Calculated properties

| Crystal | Space group | System | expt. | Functional | Result |
|---|---|---|---|---|---|
| C6H4S4 | P-1 | at 1 GPa | - | DD-r2SCANH | computed min. direct gap 3.337 eV |
| cubic Cd₄Ga₆O₁₂S | I-43m | - | - | r2SCAN meta-GGA | computed min. direct gap 2.480 eV |
| C5H13N3O3 | P-1 | - | - | r2SCAN0 | computed min. direct gap 6.839 eV |
| tetragonal silver thiophosphate (Ag₃PS₄) | I-42m | biaxially strained by -1% in the (001) plane | unstrained Ag3PS4 (Pmn21): optical gap 2.43 eV (at room temperature, by diffuse reflectance) | GW (G0W0 from HSE06) | computed min. direct gap 2.756 eV |
| monoclinic lead zirconate (PbZrO₃) | P2₁/m | - | - | HSE06 hybrid DFT | computed min. direct gap 4.121 eV |
| trigonal In₄Ga₂Te₃Se₃ | P3m1 | biaxially strained by -1.2% in the (0001) plane | - | HSE06+D3 | computed min. direct gap 1.271 eV; strain energy per atom 2.443 meV per atom; half-trace of the in-plane stress tensor (compression negative) -1.226 GPa |
| monoclinic C₃H₆CrN₂O₆ | P2₁/m | biaxially strained by -0.75% in the (001) plane | - | PBEsol0 | computed min. direct gap 3.634 eV |
| monoclinic La₂Hf₂SiO₉ | C2/m | - | - | SCAN | computed min. direct gap 4.693 eV |
| C2H6Cd | P21/c | - | - | DFT-LDA | computed min. direct gap 3.720 eV |
| C5H16N2O10P2 | P-1 | at 1 GPa | - | DFT-LDA | computed min. direct gap 4.356 eV |
| rhombohedral HgGaSbS | R3m | - | - | r2SCAN50 | computed min. direct gap 2.417 eV |
| PbN3Cl | P21/m | - | - | r2SCANh | computed min. direct gap 3.882 eV; median of the energy distribution of optical transitions 6.510 eV |
| CSe2 | P42/mnm | - | - | r2SCAN+D4 | computed min. direct gap 2.550 eV |
| triclinic PdS₂Cl₆ | P-1 | - | - | HSE06 hybrid DFT | computed min. direct gap 2.874 eV |
| monoclinic NaO₂Br | C2/c | - | - | r2SCAN meta-GGA | computed min. direct gap 1.948 eV |
| tetragonal Y₂SiCrO₈ | I-4 | - | - | DFT (PBEsol) | computed min. direct gap 0.967 eV |
| monoclinic HfZrMo₄O₁₆ | C2 | at a pressure of 10 GPa | - | DFT (PBEsol) | computed min. direct gap 2.877 eV |
| trigonal Bi₂InGaC₂O₂ | P3m1 | - | - | HSE06 hybrid DFT | computed min. direct gap 1.671 eV |
| BaScAgSe3 | P21/m | +0.8% biaxial strain in the (001) plane | - | HSE06 hybrid DFT | computed min. direct gap 1.640 eV |
| monoclinic C₃₄H₁₆ | P2₁/c | -2.25% biaxial strain parallel to (001), zero out-of-plane strain | - | r2SCAN+rVV10 | computed min. direct gap 1.527 eV |
| Li3N | P6/mmm | +2.4% biaxial strain in the (0001) plane | - | TASK | computed min. direct gap 2.042 eV |
| tetragonal germanium tetrabromide (GeBr₄) | I-42m | at a pressure of 4.5 GPa | - | HSE06+D3 | computed min. direct gap 3.887 eV |
| C6H4IN3 | Fdd2 | - | - | HSE06+D3(BJ) | computed min. direct gap 4.024 eV; reciprocal of the direction-averaged inverse hole effective mass 1.876 mₑ |
| trigonal InGa₇Te₃Se₅ | P3m1 | - | - | r2SCAN+D3(BJ) | computed min. direct gap 0.617 eV |
| orthorhombic CaZnO₂ | Pmmn | - | - | DFT (PBEsol) | computed min. direct gap 2.890 eV |
| monoclinic C₂Br₆Zn | P2₁/c | at a pressure of 2 GPa | - | DFT-LDA | computed min. direct gap 2.222 eV |
| monoclinic Ag₂CdGeS₃Te | Cm | - | - | GW (G0W0 from HSE06) | computed min. direct gap 1.440 eV |
| tetragonal Ba₅Bi₂OSe | P4/mmm | lattice parameters set to Ba₅Bi₂OTe values | - | TASK | computed min. direct gap 1.759 eV |
| monoclinic GaSbSe | Cm | at a pressure of 2 GPa | - | GLLB-SC | computed min. direct gap 2.191 eV |
| triclinic Mg₄TiSnO₈ | P-1 | biaxially strained by -1.5% in the (001) plane | - | DFT (PBEsol) | computed min. direct gap 2.631 eV |
| cubic perovskite rubidium calcium hydride | - | biaxially strained by +2.4% in the (001) plane | - | HSE03 | computed min. direct gap 4.206 eV; strain energy per atom 4.052 meV per atom; half-trace of the in-plane stress tensor (compression negative) 1.300 GPa |
| trigonal Fr₂SnH₆ | P-3m1 | - | - | HSE06 hybrid DFT | computed min. direct gap 2.324 eV; VRH shear modulus G 8.20 GPa; VRH Young's modulus 20.32 GPa; elastic stiffness c11 33.50 GPa; elastic stiffness c12 10.49 GPa; elastic stiffness c13 6.37 GPa |